Calculated properties

Compound	Space group	Case	Theory	Remark	Result	experiment
Co7LiCu4	Pmm2	-	TM	-	net magnetic moment 0.9 μB/atom	-
orthorhombic Co3Pt2PdNi2	Pmmm	-	MS-B86bl	-	density of states within about 0.2 eV of the Fermi level 0.833 states/eV per atom; spin polarisation near the Fermi level -57.00 %; largest spin moment on one atom 2.084 μB	-
tetragonal Pb4HgTe5	I4/mmm	+2% biaxial strain in the (001) plane	PBEsol	-	volume 33 Å³/atom	-
monoclinic V8CrMo	C2/m	-	MACE-MPA-0 (machine-learned potential)	-	volume 13 Å³/atom	-
cubic NbPt2	Fd-3m	on the lattice of NbNi2	r2SCAN+SOC	-	density of states within about 0.2 eV of the Fermi level 0.803 states/eV per atom	-
monoclinic CrPt5	Pm	+1.2% uniaxial strain along [010]	PET-OMat-S (machine-learned potential)	-	volume 15 Å³/atom	-
MnPdPtNi	Pmmm	on the lattice of MnCoPtNi	vdW-DF2	-	density of states within about 0.2 eV of the Fermi level 0.924 states/eV per atom; spin polarisation near the Fermi level 14.54 %; largest spin moment on one atom 3.231 μB	-
trigonal BaMoSbO6	P-31c	-	PET-OMat-S (machine-learned potential)	-	lowest optical phonon at the zone centre (negative if imaginary) 57.88 cm⁻¹	-
monoclinic C6H5NO3	P2_1/m	at 2 GPa	CAM-B3LYP	-	calculated smallest direct gap 6.900 eV	-
trigonal Cs2ReF6	P-3m1	-	HSE06	-	net magnetic moment 0.3 μB/atom	-
monoclinic Al2SSe2	Cc	-	HSE06	-	mean electron effective mass 0.24 m_e	-
cubic LiZrNiIn	P-43m	-	PBEsol	-	bulk modulus 92 GPa	-
C12H12O4	C2/m	-	LDA	-	volume 8 Å³/atom	volume = 9.20 Å³/atom (293 K, diffraction)
ZrTaGaC	P-3m1	-	PET-MAD-S 1.6 (machine-learned potential)	without LO-TO splitting	highest zone-center phonon frequency 601 cm-1	-
hexagonal Y3CoAlS7	P6_3	-	HSE06	doubtful: the run may have ended in a false, metastable or unconverged electronic or spin state	calculated band gap 0.0 eV	-
monoclinic ordered Ba0.2Ca0.8Te0.6Se0.4	Cm	-	PBEsol	-	volume 31 Å³/atom	-